Calculated properties

According to GGA-PBEsol, IrRu₃ in P6₃/mmc, hexagonal has a volume of 13.5 Å³/atom.
According to r²SCAN, OsRuAs4 in P2/m (remark: doubtful) has a mean electron effective mass of 0.82 m_e.
At the r2SCAN+SOC level, SrIn₄ in I4/mmm, tetragonal shows a theoretical band gap of 0.00 eV.
According to GGA-PBEsol, Y3Sc2GaN6 in P3m1 has a lowest optical phonon at the zone centre (negative if imaginary) of 69.51 cm⁻¹, a mean lattice thermal conductivity at 300 K of 4.156 W/(m K), a lattice thermal conductivity across the c axis at 300 K of 4.670 W/(m K) and a mean lattice thermal conductivity at 300 K with a single isotope of each element of 4.160 W/(m K).
At the r²SCAN level, Mo₂RuNi in I4/mmm, tetragonal shows a volume of 13.7 Å³/atom.
According to HSE, InAl₂Sn in Fm3̄m, cubic (constrained to the InGa₂Sn lattice) has a theoretical band gap of 0.00 eV.
At the GGA-PBEsol level, AlRuAs in P4/nmm, tetragonal shows a volume of 15.7 Å³/atom.
According to vdW-DF-C09, TaVSe5 in P-1 has a density of states within about 0.4 eV of the Fermi level of 0.589 states/eV per atom.
At the PET-MAD-S 1.6 (machine-learned potential) level, Cu3Au-type NbIr₃ (ε_[110] = +2%, uniaxial) shows a volume of 15.0 Å³/atom. As measured, unstrained NbIr3 (Pm-3m) has a volume of 14.72 Å³/atom (diffraction).
At the vdW-DF2 level, B2 TiRu in Pm-3m (+4.5% shear strain between [001] and [110]) (remark: without LO-TO splitting) shows a highest zone-center phonon frequency of 212 cm-1.
At the HSE level, TiPdGe in F4̄3m, cubic shows a bulk modulus of 152 GPa.
At the MACE-MPA-0 (machine-learned potential) level, Nb₂Ni₃Co in R3̄m, rhombohedral shows an elastic constant C44 of 85.24 GPa, a Poisson's ratio (Hill average) of 0.325, a longitudinal speed of sound in a polycrystal of 6.114 km/s, a transverse speed of sound in a polycrystal of 3.111 km/s and an elastic Debye temperature of 441.8 K.